Calculated properties

Crystal	Space group	System	measured	Method	Volume [Å^3/atom]
ScBiO3	Cc	+1.5% biaxial strain in the (100) plane	unstrained ScBiO3 (C2): volume = 13.73 Å³/atom (diffraction)	r2SCAN	14
SrSiN2	I-42d	-	SrSiN2 (P21/c): volume = 13.81 Å³/atom (diffraction)	PET-MAD-S 1.6 (machine-learned potential)	13
HfZrNi4Al2	P-6m2, hexagonal	-	-	r2SCAN+rVV10	14
CuInSb	P4/nmm	-	-	MACE-MPA-0 (machine-learned potential)	23
HfNbN2	Pmmn	-	-	PET-OMat-S (machine-learned potential)	11
Mg2AsP7	P1, triclinic	+1% biaxial strain in the (001) plane	-	HSE06	20
BeHg3S4	P-43m, cubic	-	-	PBEsol	22
Na2SrSiO4	I-42m, tetragonal	-	-	HISS	13
TiNbZn2	P4/mmm, tetragonal	+1% uniaxial strain along [100]	-	HSE06	16
TiTa2V3C3	P3m1, trigonal	-	-	LDA	12
Cd2HgS2Te	P3m1, trigonal	-	-	LDA	27
NbMo2W	Ama2	-	-	vdW-DF3-opt2	16
ZrRu2N3	P4/mmm, tetragonal	-	-	r2SCAN	11
IrRhZnAl	F-43m	-1.6% biaxial strain in the (110) plane	-	HSEsol+SOC	13
SnC	P4_2/mnm, tetragonal	-	-	rev-vdW-DF2	17
Ga4PBi2Sb	R3m	-	-	r2SCAN	28
NiPt2Au9	C2/m, monoclinic	-1.5% biaxial strain in the (001) plane	-	PBEsol	16
Ti4BO	P2/m	-	-	PBEsol	13
Ca4Cd4SiGe3	I4mm, tetragonal	-	-	HSE06	24
Ta3Cu	Pm-3n, cubic	-	-	EAM (force field)	17
RbCa2TaO5	Immm, orthorhombic	-	-	HSE06	15
Mo4ZnGaC2	P-6m2	-	-	PET-MAD-S 1.6 (machine-learned potential)	13
Mg2Cd2STe3	Cm	-	-	PBEsol	31
ScSeF	P4/nmm, tetragonal	-	-	PBEsol	15